Simulation summary

Q: What does the RPA on formation and cohesion (on r2SCAN's orbitals) give for MgZn2-type ScTc<sub>2</sub>?
A: The formation energy by the RPA is -0.28 eV per atom and the cohesive energy by the RPA is 6.21 eV per atom.

Q: What does the RPA on formation and cohesion (on r2SCAN's orbitals) give for NaSbI4 (space group P2/c)?
A: The formation energy by the RPA is -0.69 eV per atom and the cohesive energy by the RPA is 2.10 eV per atom.

Task: estimate the the RPA on formation and cohesion (on r2SCAN's orbitals) result for Y<sub>3</sub>Rh<sub>2</sub>Si<sub>3</sub> (space group #63).
Answer: formation energy by the RPA -1.03 eV per atom and cohesive energy by the RPA 5.72 eV per atom

Task: estimate the the RPA on formation and cohesion (on r2SCAN's orbitals) result for TiFe (space group #221) (remark: from hcp Ti).
Answer: formation energy by the RPA -0.35 eV per atom
Experimentally, it has a formation enthalpy of -45 kJ/mol (at 298 K, by solution calorimetry).

Task: estimate the the RPA on formation and cohesion (on r2SCAN's orbitals) result for TiCu<sub>4</sub>Al (space group #156) (remark: from hcp Ti).
Answer: formation energy by the RPA -0.124 eV per atom

Task: estimate the the RPA on formation and cohesion (on r2SCAN's orbitals) result for antifluorite Be<sub>2</sub>C.
Answer: formation energy by the RPA -0.37 eV per atom and cohesive energy by the RPA 4.86 eV per atom
Measurements on Be2C (Fm-3m) find a formation enthalpy of -28 kcal/mol (298 K) and a cohesive energy of 5.12 eV per atom (cubic, atomization energy from thermochemical data at 298 K).

Q: What does the RPA on formation and cohesion (on r2SCAN's orbitals) give for ScZr<sub>3</sub>N (space group #221) (remark: from hcp Zr)?
A: The formation energy by the RPA is -0.726 eV per atom.

Q: What does the RPA on formation and cohesion (on r2SCAN's orbitals) give for TiV<sub>7</sub> (space group #166) (remark: from hcp Ti)?
A: The formation energy by the RPA is 0.10 eV per atom.

Q: What does the RPA on formation and cohesion (on r2SCAN's orbitals) give for Zr6C3O2 (space group C2/m) (remark: from hcp Zr)?
A: The formation energy by the RPA is -1.67 eV per atom.

Task: estimate the the RPA on formation and cohesion (on r2SCAN's orbitals) result for Co<sub>8</sub>Pt<sub>3</sub> (space group #12) (remark: from ferromagnetic hcp Co).
Answer: formation energy by the RPA -0.113 eV per atom

Q: What does the RPA on formation and cohesion (on r2SCAN's orbitals) give for D019 Mn<sub>3</sub>Ga (space group #194) (remark: from α-Mn)?
A: The formation energy by the RPA is -0.141 eV per atom.

Q: What does the RPA on formation and cohesion (on r2SCAN's orbitals) give for full-Heusler Co<sub>2</sub>TiSn (remark: from ferromagnetic hcp Co, hcp Ti and white Sn)?
A: The formation energy by the RPA is -0.368 eV per atom.
Experimentally, it has a formation enthalpy of -154 kJ/mol (powder, 298 K, high-temperature direct synthesis calorimetry).